Simulation summary

compound  symmetry  system  method  remark  result  measured
Hg5SeTe4  R3m, No. 160  -  DFT-r2SCAN  -  ΔEf -0.20 eV/atom  -
Au-Sn compound AuSn2  R-3m, No. 166  -  DFT-r2SCAN  -  frequency of the lowest Γ-point optical mode (negative values denote imaginary frequencies) 89.17 cm⁻¹  -
beryllium telluride BeTe  F-43m, No. 216  +2.25% [110]/[001] shear strain  r2SCAN+D3(BJ)-ATM  -  theoretical minimum direct band gap 3.804 eV  unstrained BeTe (zinc blende, F-43m): smallest direct gap = 4.1 eV (300 K, optical reflection)
Ca4Po3Te  Pm-3m, No. 221  under biaxial strain of +1.2% in the (001) plane  AK13  -  ⟨ε∞⟩ 5.942; directionally averaged long-wavelength refractive index 2.438  -
Al4NP3  Amm2, No. 38  -  TASK  -  theoretical minimum direct band gap 0.705 eV  -
W-Rh compound W3Rh5  Amm2, No. 38  at p = 6 GPa  DFT-r2SCAN  -  longest W bond length in the first coordination shell 2.788 Å; dilatation ΔV/V -1.837 %  -
Ta-Mn-Mo compound Ta8MnMo  P-1, No. 2  at p = 10 GPa  TM  -  average volume per atom 16.2 Å3/atom  -
Rh-Cu-Ni compound Rh3CuNi4  P4/mmm, No. 123  -  DFT-PBEsol  without LO-TO splitting  ω_max(Γ) 279 cm⁻¹  -
BaCF2O3Zn  P63/m, No. 176  -  DFT-r2SCAN  -  average volume per atom 12.5 Å3/atom  volume = 12.56 Å³/atom (diffraction)
Ca2GeN4Si  I-4, No. 82  -  r2SCAN+D3(BJ)  without LO-TO splitting  ω_max(Γ) 864 cm⁻¹  -
Hg3Mg3Se5Te  P3m1, No. 156  -  DFT (LDA)  doubtful: it includes the strain energy of another functional's geometry  ΔEf -0.65 eV/atom  -
CoPdZn2N  P4/mmm  -  DFT-HSE06  -  DOS near EF (about ±0.2 eV) 0.218 states/eV per atom  -